Calculated properties

hybrid DFT (HSE06) gives orthorhombic ordered Sn₀.₁₂₅Ge₀.₆₂₅Si₀.₂₅ in #25 a calculated VBM–CBM gap of 0.59 eV.
DFT (PBEsol) predicts that trigonal Fe₂Co₇ in #162 has a calculated VBM–CBM gap of 0.00 eV.
evGW@r²SCAN gives monoclinic CaCoS₂O₈ in #12 (-0.5% axial strain in the [100] direction) a calculated VBM–CBM gap of 7.99 eV.
hybrid DFT (HSE06) predicts that monoclinic Y₃Sc₃AsSe₅ in #8 (in the Y₃Sc₃AsS₅ lattice) has a calculated VBM–CBM gap of 0.00 eV.
vdW-DF-cx predicts that cubic Y₆Ga₂N in #225 has a calculated VBM–CBM gap of 0.00 eV.
hybrid DFT (HSE06) gives trigonal LaLuGeN₂O₂ in #156 a calculated VBM–CBM gap of 2.63 eV.
DFT (PBEsol) gives Ni2In-type MnFeGe a calculated VBM–CBM gap of 0.00 eV.
HSEsol predicts that Sc3AuIn2 in P4/mmm has a calculated VBM–CBM gap of 0.00 eV.
DFT (PBEsol) predicts that tetragonal BaCdBiH in #129 has a calculated VBM–CBM gap of 0.00 eV.
DFT (PBEsol) predicts that rhombohedral Ta₆Pd₇ in #166 has a calculated VBM–CBM gap of 0.00 eV.
GW (G0W0@HSE06) gives orthorhombic Cu₂GeS₂Te in #44 a calculated VBM–CBM gap of 0.94 eV.
hybrid DFT (HSE06) gives monoclinic CsH₃Cu₂S₂O₁₀ in #12 (remark: doubtful: the k-points may have missed a band edge, or a crossing of bands) a calculated VBM–CBM gap of 0.18 eV.
hybrid DFT (HSE06) gives tetragonal Hg₂Pb₃S₄Se in #119 a calculated VBM–CBM gap of 1.36 eV.
hybrid DFT (HSE06) gives tetragonal Na₄SO₅ in #79 a calculated VBM–CBM gap of 3.66 eV.
DSH predicts that triclinic C₁₀H₁₂O₈ in #2 has a calculated VBM–CBM gap of 7.17 eV.
SCAN predicts that monoclinic Pd₃Pb₄ in #12 has a calculated VBM–CBM gap of 0.00 eV.
hybrid DFT (HSE06) predicts that tetragonal MgGeP₂ in #122 (under biaxial strain of +3% in the (001) plane) has a calculated VBM–CBM gap of 1.84 eV. Measurements on unstrained MgGeP2 (sphalerite, F-43m) find a band gap of 2.0 eV.
HSE03 gives rhombohedral TaS₂ in #166 (-3% axial strain in the [112̄0] direction) a calculated VBM–CBM gap of 0.00 eV.
LAK predicts that AgSn2InTe4 in P2/m (+3% biaxial strain in the (100) plane) has a calculated VBM–CBM gap of 0.00 eV.
DFT (r2SCAN) predicts that an ultrathin sheet of ordered PtS₀.₅Se₁.₅ (in the Ge₂SSe₃ lattice) has a calculated VBM–CBM gap of 1.46 eV.
hybrid DFT (HSE06) gives orthorhombic Cs₂BaTe₂ in #72 a calculated VBM–CBM gap of 2.65 eV.
DFT (r2SCAN) predicts that face-centered cubic Ir (under biaxial strain of -1.5% in the (110) plane) has a calculated VBM–CBM gap of 0.00 eV. In experiments on unstrained Ir (Fm-3m), the band gap is 0 eV (a metal, no gap).
DFT-LDA gives hexagonal La₂Cu₂PbSn in #187 (+1.6% biaxial strain parallel to (0001), zero out-of-plane strain) a calculated VBM–CBM gap of 0.00 eV.
DFT (PBEsol) predicts that triclinic Ag₅Zn₂ in #2 has a calculated VBM–CBM gap of 0.00 eV.
DFT (r2SCAN) gives tetragonal Ru₂PtNiN in #123 (P = 10 GPa) a calculated VBM–CBM gap of 0.00 eV.
hybrid DFT (HSE06) gives Mn6CN2 in P-31m (at 15 GPa) a calculated VBM–CBM gap of 0.00 eV.
hybrid DFT (HSE06) predicts that cubic Ru in #229 has a calculated VBM–CBM gap of 0.00 eV. In experiments on Ru (hexagonal, P63/mmc), the band gap is 0 eV (a metal, no gap).
DFT-LDA predicts that tetragonal Pt₅ZnP in #123 has a calculated VBM–CBM gap of 0.00 eV.
HISS predicts that orthorhombic Ni₃GeS₄ in #25 has a calculated VBM–CBM gap of 0.00 eV.
hybrid DFT (HSE06) predicts that orthorhombic YNi₂P₂ in #70 has a calculated VBM–CBM gap of 0.00 eV.
hybrid DFT (HSE06) predicts that trigonal ordered Sr₀.₅Ca₀.₅CuAs in #164 (-1.5% axial strain in the [0001] direction) has a calculated VBM–CBM gap of 0.61 eV.
DFT (PBEsol) predicts that monoclinic GeSi₁₃ in #8 (-0.8% axial strain in the [010] direction) has a calculated VBM–CBM gap of 0.38 eV.